Simulation summary

HfSiO4 (No. 216) by DFT (PBE) => cell volume per atom 23.5 Å³ per atom [experimental value: HfSiO4 (I41/amd): volume 10.73 Å³/atom (diffraction)]
Ta4Nb3C7 (No. 160) by PET-OMat-S (machine-learned potential) => lowest zone-center optical phonon frequency (negative if imaginary) 63.77 1/cm
LiCuHBr (No. 156) by optB88-vdW => lowest zone-center optical phonon frequency (negative if imaginary) -365.9 1/cm
zinc-blende BP (No. 216) by SCAN => computed lowest direct bandgap 3.810 eV [experimental value: BP (F-43m): smallest direct gap 4.25 eV (film, photo- and electroreflectance)]